First-principles data

HSE06 gives moganite (SiO2) (C2/c) (-1.6% biaxial strain in the (010) plane) a calculated minimum direct band gap of 8.057 eV. Measurements on unstrained SiO2 (P42/mnm) find an optical gap of 8.75 eV (single crystal, 290 K, optical absorption threshold). r²SCAN gives RhFe<sub>3</sub>Hf<sub>4</sub> (P4/mmm) an electronic DOS in a window of about ±0.2 eV centered on the Fermi energy of 0.514 states/eV per atom, a G<sub>Hill</sub> of 71.69 GPa, an E<sub>VRH</sub> of 187.6 GPa, a second-order elastic constant C<sub>11</sub> of 268.4 GPa, a second-order elastic constant C<sub>12</sub> of 107.0 GPa and a second-order elastic constant C<sub>13</sub> of 114.5 GPa. HSE06 gives Zn<sub>3</sub>Mg<sub>5</sub>S<sub>8</sub> (Pm) a formation energy per atom of -1.31 eV per atom. GGA-PBEsol predicts that Cu2ZnSnS4 (Pmn21) (at 4 GPa) has a volume of 18.6 A^3/atom. In the lab, Cu2ZnSnS4 (I-4) at ambient pressure shows a volume of 20.02 Å³/atom (293 K, diffraction).